Calculated properties

DFT (r2SCAN) predicts that AlGa₁₂InN₁₄ (#143) has a ρ of 6.02 g/cm3, an E_compound − E_competing phases of 13 meV per atom and a crystal binding energy relative to isolated atoms of 4.50 eV/atom.

DFT (r2SCAN) gives BONH₂ (#1) a ρ of 1.79 g/cm3, an E_compound − E_competing phases of 33 meV per atom and a crystal binding energy relative to isolated atoms of 4.91 eV/atom.

DFT (r2SCAN) predicts that Cu₅S₂Cl₃ (#8) has an E_compound − E_competing phases of 13 meV per atom and a DOS at the Fermi level of 0.57 per eV per atom.

RPBE against the same mixture relaxed again gives HfSc₂MgDy₆S₁₄ (#10) (compare: mixture) a RPBE formation energy with respect to the mixture of competing phases of 3 meV per atom.

DFT (r2SCAN) gives α-NaAlO2 (R-3m) (temperature: 300, grain: 20) a c-axis κ_lat at room temperature from first-principles Boltzmann transport (r²SCAN) of 13.28 W/m-K.

r²SCAN's bands fitted to HSE06's (with spin-orbit coupling) predicts that TlRh5S8 (P-1) (temperature: 600, bands: hse06, doping: 19) has an Eg used (HSE06+SOC, < 0 for band overlap) of 1.22 eV.

r²SCAN+rVV10 gives Rb5HoO4 (Pmmn) a shear modulus of elasticity of 6 GPa and an E of 18 GPa.

hybrid DFT (HSE06) predicts that Sn₆Cu₆Pb₃Sr₃Ba₆Sb₂S₃₂ (#1) has a magnetization M of 0.0 μB per atom.

r²SCAN+U gives In₁₆Mn₇CdO₃₂ (#215) a formation enthalpy of -1.9 eV/atom.

Ziman's formula (on r²SCAN's electron-phonon coupling, with PBEsol's spin-orbit correction) gives ordered Hf₀.₅Ti₀.₅N (#194) (spin-orbit: if heavy) a temperature coefficient of the phonon-limited resistivity at room temperature (r2SCAN, with any spin-orbit correction) of 0.431 % per K.

DFT (r2SCAN) gives Ca₂OBr₂ (#72) a splitting between the lowest and next conduction bands at the conduction band minimum of 1.42 eV, a minimum splitting between the top two valence bands near the VBM of 0.02 eV, a lowest hole effective mass in any crystal direction of 1.17 m_0, a highest hole effective mass in any crystal direction of 14.48 m_0, an energy separation between the VBM and the opposite-spin valence band edge of 0.00 eV and a separation ΔE between the top valence band and the next lower band at the hole band edge of 0.18 eV.

DFT (r2SCAN) gives the (011̄2) surface plane of CuPd₂Sr₃ (#164) a WF of 2.4 eV.

r²SCAN+rVV10 predicts that WMo3S8 (R3m) (temperature: 300) has a proportion of heat-carrying phonon scattering due to four-phonon interactions in an r2SCAN BTE calculation at room temperature of 1.5 % and a κ-weighted median phonon MFP (r2SCAN, BTE, 300 K) of 198.4 nm.

r²SCAN+rVV10, harmonic gives AgScSe2 (R3m) (element: Ag) a r2SCAN-calculated lowest optical vibrational frequency at Γ (minus sign for imaginary modes) of 48 cm-1, a max. phonon frequency at q = 0 (r2SCAN, without NAC) of 286 cm-1, a lowest cell-doubling phonon frequency (r2SCAN, negative if imaginary) of 14 cm-1, a r2SCAN imaginary soft-mode frequency (most negative value, 0 if none) of 0 cm-1, an upper limit of the r2SCAN phonon spectrum of 310 cm-1 and a centre of gravity of the r²SCAN vibrational density of states of 139 cm-1.

DFT (r2SCAN) gives the (110) surface plane of ThBeO₃ (#221) a surface energy γ of 0.8 J/m².

r²SCAN+rVV10 gives Li4MgTe3 (R-3m) a computed Eg^dir of 3.20 eV.

DFT (r2SCAN) predicts that In₂Pt₃Se₂ (#166) has a computed E_gap of 0.0 eV.

When InK3P2 (Ibam) is measured, the density is 2.58 g/cm³ (orthorhombic, X-ray density). hybrid DFT (HSE06) predicts that InK₃P₂ (#72) has a computed Eg^dir of 1.53 eV, a computed SOC-corrected band gap of 1.51 eV, a ρ of 2.57 g/cm3 and an E_compound − E_competing phases of -28 meV per atom.

r²SCAN+U predicts that ScWO4 (Cmmm) has an average volume per atom of 12 A^3/atom.

r²SCAN+rVV10 gives CdAg₂SiTe₂Se₂ (#5) a magnetization M of 0.0 μB per atom.

DFT (r2SCAN) gives Pd₂H₃ (#167) a ρ of 8.98 g/cm3, a crystal binding energy relative to isolated atoms of 3.04 eV/atom and a DOS at the Fermi level of 0.177 per eV per atom.

DFT (r2SCAN) gives Tc₂WV (#225) a formation enthalpy of -0.2 eV/atom.

DFT (r2SCAN) gives Al₂₉Ag₇Ta₄ (#123) a plasma frequency anisotropy ωp,mid/ωp,max along the principal axes of 1, a solar absorptance αs (flat surface) of 23 %, a light transmittance τv of a layer of thickness 10 nm under daylight illumination of 17 %, a −Re(ε)/Im(ε) at a wavelength of 633 nm of 0.88, a power reflection coefficient at 633 nm of 75 % and a reflectance contrast between polarisations at 633 nm of 1 points.

DFT (r2SCAN) predicts that the (001) surface plane of BeSi₃As₂ (#119) has an ionisation energy of 4.9 eV.

optB86b-vdW predicts that ordered Ge₀.₇₅Si₀.₂₅S₂ (#11) has a ρ of 3.09 g/cm3 and an E_compound − E_competing phases of 26 meV per atom.

DFT (r2SCAN) predicts that the (310) surface of Mn4Ni3As4 (P-43m) has a surface energy γ of 1.3 J/m².

r²SCAN+U gives the (100) surface plane of Mn₂Ge₃O₈ (#12) a surface energy γ of 0.8 J/m².

r²SCAN+rVV10 predicts that the (001) surface plane of ordered CdAs₀.₂₅P₀.₇₅ (#4) has a surface energy γ of 0.7 J/m².

DFT (r2SCAN) predicts that the (331) surface plane of RuWTa₂ (#225) has a WF of 4.4 eV.

When SrCd2Sb2 (P-3m1) is measured, the volume is 30.04 Å³/atom (diffraction). r²SCAN+rVV10 gives SrCd2Sb2 (Pnma) an average volume per atom of 30 A^3/atom.

an independent-particle absorption spectrum (r²SCAN+rVV10, shifted to HSE06's gap) predicts that K2Se3 (Cmc21) (remark: by direct transitions alone, 0.13 eV above the indirect gap) has an optical absorption edge taken at α = 1 μm⁻¹ of 1.64 eV.

DFT (r2SCAN) predicts that SrB₂O₃F₂ (#157) has a computed Eg^dir of 8.25 eV.